DFT results

Formula	Symmetry	Case	measured	Functional	Result
ordered Ge0.75Si0.25 (10-10) surface	P6_3mc, No. 186	slab thickness 3.5 Å, H-passivated	-	LDA	calculated band gap 1.5 eV
ordered Ga0.5Al0.5P	-	(11-20)-oriented film, parent-cubic {110} orientation, thickness of about 8 Å, with replacement of the outermost phosphorus by antimony	-	GGA-PBEsol	electron affinity 4.2 eV
indium aluminum nitride (In2AlN3)	P3m1, No. 156	neutral Al antisite on the In site (site 1 of 2), 24-atom supercell, elemental reference states	-	MACE-MPA-0 (machine-learned potential)	defect formation energy -3.0 eV
alpha-CsCl	Pm-3m	(110) surface, 14.4 Å film	-	SevenNet-0 (machine-learned potential)	surface energy 0.1 J/m2
Mg2CdZnO4	Amm2	-	-	r²SCAN	hole mass (harmonic mean over directions) 2.345 m_e; shear modulus (Hill average) 29.31 GPa; Young's modulus (Hill average) 81.05 GPa; Poisson's ratio (Hill average) 0.383; longitudinal speed of sound in a polycrystal 5.859 km/s
ruthenium nickel germanide (RuNiGe2)	P4/mmm, No. 123	(110) face, d_slab = 8.6 Å	-	GGA-PBEsol	density of states within about 0.2 eV of the Fermi level 0.654 states/eV per atom
cubic BaTiO3	-	-	volume = 12.89 Å³/atom (diffraction)	PET-MAD-S 1.6 (machine-learned potential)	volume 13 Å³/atom
InGaSb2	Cm	-	-	AM05	density of states within about 0.2 eV of the Fermi level 0.369 states/eV per atom